Q: What does MGGAC give for orthorhombic Sb2 Sc3 Se1 [#71] (uniaxial [100] strain of -1.2%)?
A: The mean density of states in a window of roughly ±0.2 eV centred on E_F is 0.350 states/eV per atom.

Q: What does N12 give for trigonal Hf1 O6 Sn2 [#162] (uniaxial [0001] strain of +1.2%)?
A: The lowest q = 0 optical phonon frequency ν_opt (minus sign if imaginary) is 103.7 cm-1, the orientationally averaged electronic relative permittivity ε_r,∞ is 4.363, the polarization-averaged long-wavelength refractive index is 2.089 and the optical birefringence (extraordinary minus ordinary) is -0.054.

Task: estimate the PBEsol result for rhombohedral Br3 In1 Tl1 [#146].
Answer: bulk modulus B 17 GPa

Task: estimate the PET-MAD-S 1.6+D3(BJ) (machine-learned potential) result for cubic Cs2 H6 Na1 Sc1 [#225] (remark: without LO-TO splitting).
Answer: maximum zone-center phonon frequency (no LO-TO splitting) 1335 cm-1

Q: What does PBEsol give for KRb2Cu3AsP [R3m]?
A: The static dielectric constant is 13.

Q: What does DD-r2SCANH give for BCT-ZnO?
A: The calculated E_g is 3.4 eV.
As measured, ZnO (P63mc) has a band gap of 3.3 eV (298 K).

Task: estimate the PBEsol+D3(BJ) result for monoclinic Hg2 S1 Se4 Te1 Zn4 [#5] (sheared by +2.4% between the [100] and [010] axes).
Answer: calculated E_g 0.2 eV

Q: What does r2SCAN give for rhombohedral Au1 O2 Pd1 [#166]?
A: The mean density of states in a window of roughly ±0.2 eV centred on E_F is 0.589 states/eV per atom, the Fermi-surface average of v_F is 3.843 10⁵ m/s, the Drude ħω_p (rms average over x, y and z) is 4.525 eV, the in-plane Drude plasma frequency is 5.078 eV, the ħω_p,c is 3.138 eV and the direction-averaged ρλ is 11.81 10⁻¹⁶ Ω m².

Task: estimate the PBEsol result for TiNbMg [Imm2].
Answer: volume per atom 18 A^3/atom

Q: What does r2SCAN+rVV10 give for trigonal In1 Ni9 Sb2 [#164]?
A: The volume per atom is 12 A^3/atom.

Q: What does WC give for tetragonal Si1 Ta1 [#141]?
A: The mean density of states in a window of roughly ±0.2 eV centred on E_F is 0.698 states/eV per atom and the Fermi-surface average of v_F is 4.738 10⁵ m/s.

Q: What does PET-MAD-S 1.6 (machine-learned potential) give for tetragonal In1 V2 [#139]?
A: The arithmetic mean of the Voigt and Reuss shear moduli is 64.51 GPa, the modulus of elasticity (Hill average) is 168.1 GPa, the C11 is 189.9 GPa, the C12 is 133.3 GPa, the C13 is 110.1 GPa and the C33 is 193.8 GPa.

Task: estimate the PET-MAD-S 1.6 (machine-learned potential) result for tetragonal Ag1 Ca8 Cd3 [#89] (remark: without LO-TO splitting).
Answer: maximum zone-center phonon frequency (no LO-TO splitting) 168 cm-1

Task: estimate the vdW-DF2 result for orthorhombic As1 Bi1 Fe4 [#74].
Answer: mean density of states in a window of roughly ±0.4 eV centred on E_F 0.768 states/eV per atom, near-E_F spin polarization -23.63 % and largest single-site spin moment (m_max) 2.605 μB

Q: What does HSE06 give for rhombohedral O8 Sr3 V2 [#166] ((0001)-plane biaxial strain: -2.4%)?
A: The calculated minimum direct band gap is 5.474 eV.
Experimentally, unstrained O8 Sr3 V2 (R-3m) has a band gap of 3.45 eV (powder, 295 K, UV-visible diffuse reflectance).

Q: What does LDA give for TiPtSi [F-43m] (+2% biaxial strain in the (110) plane)?
A: The volume per atom is 17 A^3/atom.

Task: estimate the MACE-MPA-0 (machine-learned potential) result for tetragonal Ca4 Fe1 N2 Ni1 Pt2 [#139] ((001)-plane biaxial strain: +1.6%).
Answer: lowest q = 0 optical phonon frequency ν_opt (minus sign if imaginary) 28.56 cm-1

Q: What does LDA give for monoclinic Al1 B1 N2 [#6] (uniaxial [100] strain of +1%) (remark: without LO-TO splitting)?
A: The maximum zone-center phonon frequency (no LO-TO splitting) is 1395 cm-1.

Q: What does r2SCAN give for cubic Cu4 Mg1 Sc1 [#216] (uniaxial [111] strain of -2%)?
A: The mean density of states in a window of roughly ±0.2 eV centred on E_F is 0.490 states/eV per atom, the total energy per atom referenced to zero strain is 3.480 meV atom⁻¹ and the uniaxial stress (+ tensile, − compressive) is -3.833 GPa.

Task: estimate the HSE06 result for cubic Rh2 Zr1 [#227].
Answer: mean density of states in a window of roughly ±0.2 eV centred on E_F 0.781 states/eV per atom

Task: estimate the r2SCAN result for trigonal Al2 Fe7 [#164] (at a pressure of 9 GPa) (remark: without LO-TO splitting).
Answer: maximum zone-center phonon frequency (no LO-TO splitting) 380 cm-1

Q: What does LDA give for orthorhombic ordered Ge0.25Si0.75 [#51]?
A: The calculated minimum direct band gap is 0.442 eV.

Q: What does HSE12s give for orthorhombic Cu1 In3 La4 [#25]?
A: The mean density of states in a window of roughly ±0.2 eV centred on E_F is 0.823 states/eV per atom.

Task: estimate the PBEsol result for B2NP [I-42d] (-2% uniaxial strain along [100]).
Answer: volume per atom 8 A^3/atom